Calculated properties

Formula & Symmetry & Case & experiment & Theory & Remark & Result \\
\hline
Co2NiO6 & Cmce, orthorhombic & - & - & r2SCAN+U+rVV10 & has imaginary modes & most negative phonon frequency -28 cm-1; maximum phonon frequency 708 cm-1; ωLO,max at Γ 708 cm-1 \\
wurtzite BeSe & P63mc & - & BeSe (F-43m): electronic permittivity 6.1 & HSE06 & - & ε∞ 5.55; index of refraction 2.36; birefringence magnitude 0.027; optical reflectivity at photon energies below Eg 0.163; electronic dipole polarizability 4.96 Å³ per formula unit \\
AgHoPb & P63mc, hexagonal & - & - & r2SCAN & - & phonon energy at which the cumulative resistivity at 77 K reaches 50% of its total 7.8 meV \\
Ba5LaO6 & C2/m, monoclinic & - & - & r2SCAN & - & rms vibrational amplitude of barium along a single axis at T = 0 K 0.038 Å; rms vibrational amplitude of lanthanum along a single axis at T = 0 K 0.034 Å; rms vibrational amplitude of oxygen along a single axis at T = 0 K 0.068 Å \\
F4Na2Pd & P21/c, monoclinic & - & - & r2SCAN & - & rms vibrational amplitude of sodium along a single axis at T = 0 K 0.066 Å; rms vibrational amplitude of palladium along a single axis at T = 0 K 0.039 Å; rms vibrational amplitude of fluorine along a single axis at T = 0 K 0.067 Å \\
Ag3NbSe2Te2 & Cmm2, orthorhombic & - & - & r2SCAN and r2SCAN+rVV10 & - & refractive index na (E ∥ a) 2.567; refractive index for light polarized along the b axis 2.528; refractive index nc (E ∥ c) 2.491 \\
Sr4TeS3 & R-3m & at 600 K & - & r2SCAN+rVV10 & - & frequency below which phonons contribute 50% of κL 54 cm-1; frequency below which phonons contribute 90% of κL 118 cm-1 \\
orthorhombic lanthanum orthochromite & - & at 300 K & - & r2SCAN+U & - & phonon thermal conductivity in the a direction inside one 100 nm grain 4.2 W m-1 K-1; intragranular κ_lat along the b axis (grain size 100 nm) 3.4 W m-1 K-1; κL along c in a single 100 nm grain 4.0 W m-1 K-1 \\